Formula, Space group, Functional, Result, experiment
Li2Au3Tl2, P6/mmm, r²SCAN, net magnetic moment 0.00 μB/atom, -
PbTl4Se3, #130, HSE, calculated band gap 0.38 eV, "band gap = 0.34 eV (tetragonal, single crystal, ellipsometry / UV-vis diffuse reflectance)"
La2SrH8, #71, HSE, volume 12.2 Å³/atom, -
half-Heusler RhHfAs, #216, GGA-PBE, calculated least direct gap 0.20 eV, -